Calculated properties

We ran r²SCAN's gap plus its shift to 300 K, by r²SCAN's harmonic phonons, and in part a learned potential's expansion of a structure that it relaxed and DFT didn't on Li2SiO3 in #36 (geometry: r2SCAN) and found that its calculated band gap is 5.10 eV.
Experimentally, CeOs4P12 (Im-3) has a = 8.063 Å (filled skutterudite, LaFe4P12 type). When filled skutterudite CeOs4P12 is calculated with SCAN, the unit-cell edge length a is 8.046 Å.
Experiment gives KNiF3 (Pm-3m) a band gap of 6.2 eV (cubic perovskite, approximate value). When perovskite KNiF3 is calculated with HSE06+D3, the calculated band gap is 6.23 eV.
As measured, RbI (Fm-3m) has a band gap of 6.1 eV (rocksalt). When rock salt RbI in #225 (using the r2SCAN-rVV10 relaxed structure) is calculated with HSE06 with spin-orbit coupling, the calculated direct gap Eg^dir is 4.59 eV.
Measurements on Cu3SbSe4 (I-42m) find a = 5.654 Å. We ran optB86b-vdW on famatinite-type Cu3SbSe4 and found that its unit-cell edge length a is 5.690 Å and its cell parameter along the c axis is 11.321 Å.
When HgF (I4/mmm) is measured, the formation enthalpy is -485.3 kJ/mol for Hg2F2 (298.15 K). We ran vdW-DF2 on HgF in #139 and found that its formation energy from the elements is -1.22 eV per atom.
When FeBO3 (R-3c) is measured, the volume is 8.95 Å³/atom (diffraction). When calcite-type FeBO3 in #167 is calculated with PBE+U, the mean atomic volume is 9.3 A^3/atom.
We ran revPBE on α-Li3BO3 and found that its formation energy from the elements is -2.15 eV per atom.